Computed values

CoMnCrSi(110) surface (F-43m, cubic), slab thickness = 4.0 Å; WC (remark: doubtful: the run may have ended in a false, metastable or unconverged electronic or spin state); magnetic moment per atom 1.6 Bohr magnetons per atom
CrMgF6 (P312, trigonal), neutral Cr_{i}, 24-site supercell; HSE12s; calculated largest gap near EF 5.635 eV; calculated E_gap (HOMO-LUMO) 5.635 eV; net spin magnetic moment per cell 12 Bohr magnetons; maximum spin magnetic moment on a single atom 2.617 Bohr magnetons
Sn2In7Ag3 (P3m1, trigonal), neutral H_{i}, vs. pure elements, 36 atoms/cell; LDA (remark: doubtful: it includes the strain energy of another functional's geometry); formation enthalpy 0.5 eV
Ga2Cu3Sc(10-10) surface (P63/mmc, hexagonal), slab thickness = 10.7 Å; SOGGA (remark: doubtful: it includes the strain energy of another functional's geometry); specific surface energy 1.7 J/m²
UPTe(100) surface (I4/mmm, tetragonal), slab thickness = 6.0 Å; HSE06; workfunction 4.7 eV
Al3CuRu2(100) surface (P4/nmm, tetragonal), slab thickness = 10.6 Å; r²SCAN+SOC; workfunction 4.9 eV
In2S2Se (R-3m, rhombohedral); MACE-MPA-0+D3(BJ) (machine-learned potential); bulk elastic modulus 49 GPa
ScYSe2 (R3m, rhombohedral), neutral H_{i}, 28-site supercell; r²SCAN; maximum change in position of a host atom 0.089 Å
PdCuSn (I4/mmm), (001) surface, 20.3 Å film; r²SCAN; specific surface energy 0.8 J/m²
rutile GeO2 (P42/mnm), Rh substituting for Ge, 1 in 8; r²SCAN+D3(BJ)-ATM; net spin magnetic moment per cell 1 Bohr magnetons
Pb6Se5 (C2/m), (010) surface, 6.3 Å film; PBEsol (remark: doubtful: the gap is so narrow that the bands may be crossed or inverted); calculated Eg 0.1 eV
ZrCu2S3(001) surface (C2/m, monoclinic), slab thickness = 6.4 Å; HSE06; specific surface energy 0.3 J/m²
GaCuIrV, film, in (110) orientation,, ≈10 Å thick, Cu → Au substitution at the outermost Cu sites; BLYP; density of states N(E) averaged over approximately EF ± 0.2 eV 0.765 states/eV per atom
AgY4La (P4/mmm, tetragonal); r²SCAN+SOC; density of states N(E) averaged over approximately EF ± 0.2 eV 1.571 states/eV per atom
ordered Zr0.4Ti0.6N (Immm, orthorhombic), neutral V_{Ti} (site 1 of 2), 50-site supercell; PBEsol; density of states N(E) averaged over approximately EF ± 0.4 eV 0.372 states/eV per atom
Ga2NP (Cm, monoclinic), Cd_{Ga} (site 1 of 6), on 1 of 12 sublattice sites; BEEF-vdW (remark: doubtful: it includes the strain energy of another functional's geometry); substitution energy 1.4 eV
ordered Zr0.5Ti0.5S2 (P2/m, monoclinic); r²SCAN+D3(BJ); a-axis lattice constant 5.752 Å; unit cell dimension b 3.543 Å; c lattice constant 6.139 Å; volumetric mass density 3.548 g/cm^3; average nearest-neighbour interatomic distance 2.457 Å; average distance between S and its 3 nearest neighbours 2.492 Å
ordered InGaS2.5Se0.5(100) surface (C2, monoclinic), slab thickness = 4.6 Å; r²SCAN; specific surface energy 0.4 J/m²
Sc2CrH6 (Fm-3m), V substituting for Cr, 1 in 4; r²SCAN; net spin magnetic moment per cell 1 Bohr magnetons
TiMo2GaC2 (P63/mmc), neutral Ga-on-C antisite, 48-atom cell, from the pure elements; PET-MAD-S 1.6 (machine-learned potential); formation enthalpy 4.1 eV
Ca2BN2Cl(001) surface (Pnma, orthorhombic), slab thickness = 9.0 Å; r²SCAN; calculated Eg 0.5 eV [experimental value: bulk Ca2BN2Cl (Pnma): band gap = 3.99 eV (powder, diffuse reflectance)]
FrRbSb3 (Fmmm), neutral Fr vacancy, 30-atom cell, from the pure elements; PBEsol; formation enthalpy 1.7 eV
cubic perovskite SnBaO3, P_{Sn}, on 1 of 8 sublattice sites; r²SCAN (remark: doubtful); net spin magnetic moment per cell 0.408 Bohr magnetons; maximum spin magnetic moment on a single atom 0.108 Bohr magnetons
Al5Ni2PtCo2(110) surface (P4/mmm, tetragonal), slab thickness = 8.0 Å; MACE-MPA-0 (machine-learned potential); specific surface energy 1.6 J/m²
Zn3PtBa (Cmc21, orthorhombic); vdW-DF-C09; density of states N(E) averaged over approximately EF ± 0.2 eV 0.530 states/eV per atom
MgYPdAu (F-43m), (110) surface, 7.2 Å film; HSE06; calculated Eg 0.0 eV
SnCdPbTe3(010) surface (Imm2, orthorhombic), slab thickness = 12.6 Å; r²SCAN; average nearest-neighbour interatomic distance 2.978 Å; film thickness measured between the outermost atomic centers 9.678 Å; minimum distance between any two atoms 2.933 Å
GaCuTi4N2 (P-6m2, hexagonal), neutral Ga_{N}, 32-site supercell; WC; density of states N(E) averaged over approximately EF ± 0.4 eV 0.601 states/eV per atom
ScPd4Au5 (P-1); PBEsol; bulk elastic modulus 176 GPa
RbInMo2O8 (P-3m1), F substituting for O (1-fold site), 1 in 24; r²SCAN; substitution energy 0.3 eV
LaPdP (P63/mmc); r²SCAN+SOC (remark: doubtful: it includes the strain energy of another functional's geometry); ΔHf -1.4 eV/atom
CrCu2S4 (I-42m, tetragonal); HSE06 (remark: doubtful: it includes the strain energy of another functional's geometry); ΔHf -0.3 eV/atom